Computed values

crystal & space group & case & functional & volume per atom [Å^3/atom] & expt. \\
\hline
tetragonal Ba$_{2}$RuNbO$_{6}$ & P4/mmm, tetragonal & (001) in-plane biaxial strain of +1% & SevenNet-l3i5 (machine-learned potential) & 14.1 & - \\
monoclinic YSc$_{6}$InN$_{8}$ & C2/m, monoclinic & (001) in-plane biaxial strain of -1.5% & PBEsol & 11.5 & - \\
trigonal B$_{2}$NP & P3m1, trigonal & (11$\bar{2}$0) in-plane biaxial strain of -1% & LDA & 8.4 & - \\
tetragonal Sr$_{2}$TiRuO$_{6}$ & P4/mmm, tetragonal & - & rVV10 & 12.4 & - \\
tetragonal Sc$_{2}$VIr$_{5}$B$_{2}$ & P4/mbm, tetragonal & - & PBE & 13.6 & volume 13.45 Å³/atom (diffraction) \\
InGa6Sb7 & Imm2 & -0.75% uniaxial strain along [010] & PBEsol & 29.3 & - \\
hexagonal MoRu & P$\bar{6}$m2, hexagonal & - & LDA & 14.1 & - \\
tetragonal ordered Ga$_{0.5}$Al$_{0.5}$N & P4/mmm, tetragonal & (001) in-plane biaxial strain of -0.8% & SevenNet-0 (machine-learned potential) & 9.0 & - \\